We ran DFT (PBE) on GeSi2 [Cm] (P = 6 GPa) and found that its mean atomic volume is 20.2 A^3/atom.
We ran DFT (PBE) on SnSi2O6 [C222] (P = 12 GPa) and found that its mean atomic volume is 11.9 A^3/atom.
We ran LAK on TiTaSiGe [Pmmm] and found that its density of states within about 0.2 eV of the Fermi energy is 0.420 states/eV per atom.
When wurtzite gallium(III) nitride [P63mc] is calculated with DFT (PBEsol), the mean atomic volume is 11.5 A^3/atom. Experimentally, it has a volume of 11.52 Å³/atom (diffraction).
We ran RPBE on KBSe2 [Cm] (P = 5 GPa) and found that its density of states within about 0.2 eV of the Fermi energy is 0.349 states/eV per atom and its average Fermi velocity is 3.730 10⁵ m/s.
When half-Heusler NiMnSb [F-43m] (+2.4% strain along [001], no Poisson relaxation) is calculated with TPSS, the magnetization M is 1.33 μB/atom. Experimentally, unstrained NiMnSb (half-Heusler, F-43m) has a saturation moment per atom of 1.3 μB (approximate value).
When SiO2 [P6222] is calculated with mBJ, the theoretical band gap Eg is 8.11 eV. In experiments on SiO2 (amorphous), the band gap is 8.9 eV (approximate).
When rutile stannic oxide [P42/mnm] (uniaxial [001] strain of -3%) is calculated with DFT-LDA, the mean atomic volume is 11.6 A^3/atom. In experiments on unstrained SnO2 (P42/mnm), the volume is 11.91 Å³/atom (diffraction).